{"compound": "Au1 La1 Zn2", "space_group": "Cmcm", "method": "PBEsol", "density of states within about 0.2 eV of the Fermi energy [states/eV per atom]": 0.616, "G_Hill [GPa]": 29.67, "Young's modulus (Voigt–Reuss–Hill average) [GPa]": 79.84, "νH": 0.346, "polycrystalline longitudinal sound velocity [km/s]": 3.590, "aggregate shear-wave velocity VS [km/s]": 1.744}
{"compound": "MoIr2Co", "space_group": "Ama2", "method": "HSE06", "calculated electronic band gap [eV]": 0.00}
{"compound": "Fe1 Si1", "space_group": "Pm-3m", "system": "tin substituting for silicon, 1/16 substitution", "method": "r2SCAN", "lattice parameter a [Å]": 2.755, "⟨d⟩ from the doped site to its 8 NNs [Å]": 2.464, "relative change in mean atomic volume [%]": 3.072}
{"compound": "ordered W0.625Mo0.375", "space_group": "P4/mmm", "method": "r2SCAN+rVV10", "density of states within about 0.4 eV of the Fermi energy [states/eV per atom]": 0.495}
{"compound": "Cl4 Er1 Na1", "space_group": "P2/c", "system": "(001) surface, 6.8-Å-thick slab", "method": "HSE06", "net spin moment [μB per atom]": 0.50}
{"compound": "Au1 La1 N1", "space_group": "P4/nmm", "system": "neutral nitrogen vacancy, 24-site supercell, all Δμ = 0 relative to the elemental phases", "method": "r2SCAN", "energy of formation [eV]": 0.78}
{"compound": "Cd2 Ge1 Se4", "space_group": "I-42m", "system": "(101) surface, 10.5-Å-thick slab", "method": "HSE06", "calculated electronic band gap [eV]": 2.52}
{"compound": "stannite Cu2ZnGeSe4", "space_group": "I-42m", "system": "Mg substituting for Zn, 1 in 4", "measured": "undoped Cu2ZnGeSe4 (phase not stated): band gap = 1.6 eV (direct)", "method": "HSE06", "remark": "doubtful", "calculated largest energy gap near the Fermi level [eV]": 0.912}
{"compound": "Al8 Cu2 Ir1 Ru1", "space_group": "C222", "system": "neutral copper vacancy (next to 8 Al and 2 Ru), 36-atom host supercell", "method": "HISS", "density of states within about 0.4 eV of the Fermi energy [states/eV per atom]": 0.291}
{"compound": "Al2 Ir1 La1", "space_group": "R3m", "system": "nickel substituting for iridium, 1/16 substitution", "method": "rev-vdW-DF2", "remark": "doubtful: it includes the strain energy of another functional's geometry", "energy of substitution [eV]": 1.00}
{"compound": "Al1 Ca1 Pt2 Sc1", "space_group": "I-4m2", "system": "(100) surface, 8.3-Å-thick slab", "method": "HSE06", "work function [eV]": 3.37}
{"compound": "Mg4Zr4ZnCd", "space_group": "Cmmm", "method": "r2SCAN", "volume per atom [A^3/atom]": 21.3}
{"compound": "Ba1 Co1 Mn1 P2", "space_group": "I-4m2", "method": "optB88-vdW", "calculated electronic band gap [eV]": 0.00}
{"compound": "Ir1 Ni3", "space_group": "P4/mmm", "system": "(110) surface, 11.0-Å-thick slab", "method": "HSE06", "remark": "doubtful: the cells may be in different spin or electronic states, so their differences needn't come from the stated change", "density of states within about 0.2 eV of the Fermi energy [states/eV per atom]": 0.299, "degree of spin polarisation around EF [%]": -6.80, "largest on-site spin moment [Bohr magnetons]": 1.187}
{"compound": "TiPd2Sn", "system": "(100) film, about 8 Å thick ({110} on the underlying tetragonal axes), with Ni for the outermost Pd", "method": "PBEsol", "mean nearest-neighbour distance [Å]": 2.564, "thickness excluding van der Waals radii [Å]": 6.657, "minimum distance d_min from a substitution site to any atom in the rest of the slab [Å]": 2.369}
{"compound": "TiCu8", "space_group": "I4/mmm", "system": "(100) surface, 7.7 Å film", "method": "HSE06", "density of states within about 0.2 eV of the Fermi energy [states/eV per atom]": 0.440}
{"compound": "cubic Sc2O3", "system": "gadolinium substituting for scandium (site 1 of 2), 1/16 substitution", "measured": "undoped Sc2O3 (cubic, Ia-3): band gap = 6.0 eV", "method": "r2SCAN", "calculated largest energy gap near the Fermi level [eV]": 4.265, "calculated HOMO-LUMO energy gap ΔEHL [eV]": 4.265}
{"compound": "Y2Cu2Te", "space_group": "P-6m2", "method": "mBEEF", "density of states within about 0.4 eV of the Fermi energy [states/eV per atom]": 0.622}
{"compound": "Ca1 Ga1 Rh1 Sr1", "system": "(11-20) thin film, thickness t ≈ 11 Å (ordered-cell indices)", "method": "PBEsol", "lattice parameter a [Å]": 7.371, "cell length b [Å]": 7.951, "mean nearest-neighbour distance [Å]": 2.701, "thickness excluding van der Waals radii [Å]": 8.673}
{"compound": "CsVP2S7", "space_group": "C2", "system": "neutral S vacancy (site 4 of 4), 33-atom cell", "method": "r2SCAN", "total spin magnetic moment of the cell [Bohr magnetons]": 6, "largest on-site spin moment [Bohr magnetons]": 1.801}
{"compound": "Ag6 In1 Sb1", "space_group": "I4/mmm", "method": "MS-PBEl", "density of states within about 0.4 eV of the Fermi energy [states/eV per atom]": 0.262}
{"compound": "Al1 Fe2 Zn1", "space_group": "I-4m2", "system": "silver substituting for zinc, 1/9 substitution", "method": "r2SCAN+rVV10", "density of states within about 0.4 eV of the Fermi energy [states/eV per atom]": 0.520, "degree of spin polarisation around EF [%]": -44.43, "total spin magnetic moment of the cell [Bohr magnetons]": 45.1, "largest on-site spin moment [Bohr magnetons]": 2.707}
{"compound": "rutile VO2", "space_group": "P4_2/mnm", "measured": "volume = 9.77 Å³/atom (diffraction)", "method": "r2SCAN", "volume per atom [A^3/atom]": 9.7}
{"compound": "Sc6InGaN8", "space_group": "C2", "method": "PBEsol", "hole eff. mass (directional harmonic avg.) [m₀]": 0.524, "mixing energy relative to Sc3InN4 and Sc3GaN4 in the C2/c structure [meV atom⁻¹]": 7.091}